W4Nb [R-3m, #166]
functional: LAK
DOS within ~0.2 eV of EF: 0.351 states/eV per atom

antifluorite Li2Te [Fm-3m, #225]
functional: PBE
compression modulus: 26 GPa

Sb2CoNiO6 [P4mm, #99]
functional: BLYP
remark: doubtful: it includes the strain energy of another functional's geometry
E_form: -0.83 eV per atom

Th2S3-type Ti2O3, +3% biaxial strain in the (001) plane
functional: SevenNet-0 (machine-learned potential)
E(ε) − E(0): 14.65 meV per atom
mean biaxial stress (tension positive): 7.941 GPa

NdCoAuSi3 [P-6m2, #187]
functional: PBE
remark: not the ground state
net magnetic moment μ: 0.57 μB/atom

NaI [Fm-3m], at 0.5 GPa
functional: r2SCAN
melting point: 1007 K
measured: NaI (cubic, Fm-3m) at ambient pressure: melting point = 651 °C

γ-Ca2SiO4, +2.4% biaxial strain in the (010) plane
functional: PET-MAD-S 1.6 (machine-learned potential)
E(ε) − E(0): 7.688 meV per atom
mean biaxial stress (tension positive): 3.688 GPa

YLuTa2O8 [C2, #5], -1.2% biaxial strain in the (001) plane
functional: MACE-MPA-0 (machine-learned potential)
volume: 12.2 Å³ per atom

PbTi2SnO6 [P4/mmm, #123], at 12 GPa
functional: PBEsol
theoretical smallest direct gap: 1.158 eV

MnFe4 [R-3m, #166]
functional: PBE
remark: doubtful
DOS within ~0.2 eV of EF: 1.699 states/eV per atom

MoVTe4 [P-6m2], +1.5% biaxial strain in the (0001) plane
functional: r2SCAN
DOS within ~0.2 eV of EF: 0.171 states/eV per atom
spin polarisation in the vicinity of the Fermi level: 54.96 %
largest atomic spin magnetic moment: 1.293 μ_B

ordered In0.5Ga0.5Se0.5Te0.5, 2D sheet
functional: PBE
remark: doubtful
electron affinity (EA): 4.82 eV

CuO [P42/mmc, #131], on the lattice of AgO
functional: r2SCAN
elastic stiffness constant C44: -18.63 GPa

ordered Hf0.5Zr0.5SeTe, 2D sheet, +6% uniaxial strain along a shortest lattice vector
functional: PBE
VBM depth below vacuum: 5.05 eV

Ni5CuBi2 [Amm2, #38]
functional: revPBE
E_form: 0.23 eV per atom

wurtzite InSb, +1.6% biaxial strain in the (0001) plane
functional: PBE+D3(BJ)
remark: without LO-TO splitting
ω_max(Γ): 169 cm^-1
measured: unstrained InSb (zincblende, F-43m): highest zone-centre phonon = 179.6 cm⁻¹ (300 K, polarized micro-Raman)

CaPb2 [P63/mmc, #194], on the lattice of CaIn2
functional: r2SCAN
DOS within ~0.4 eV of EF: 0.422 states/eV per atom

YSc4N5 [Immm, #71]
functional: PBE
volume: 12.2 Å³ per atom

Co4Mn3Al [Im-3m, #229]
functional: r2SCAN
DOS within ~0.2 eV of EF: 0.534 states/eV per atom
spin polarisation in the vicinity of the Fermi level: 80.09 %
largest atomic spin magnetic moment: 2.967 μ_B

GeSi2N4 [R3m, #160]
functional: r2SCAN+rVV10
orientationally averaged effective hole mass (harmonic average): 0.849 m_e

MgZn [Pm-3m], at 7.5 GPa
functional: r2SCAN
DOS within ~0.2 eV of EF: 0.274 states/eV per atom
average Fermi velocity: 13.02 10⁵ m/s

CeTe3, sheet, -2% biaxial strain in its plane
functional: PBE
remark: doubtful
net magnetic moment μ: 0.18 μB/atom

ordered Ge0.5Si0.5O2 [P321, #150], +2% biaxial strain in the (0001) plane, other dimensions held
functional: PBE+D3
theoretical smallest direct gap: 3.902 eV

FeSbO4 [F222]
functional: r2SCAN
remark: doubtful: it includes the strain energy of another functional's geometry
E_form: -1.56 eV per atom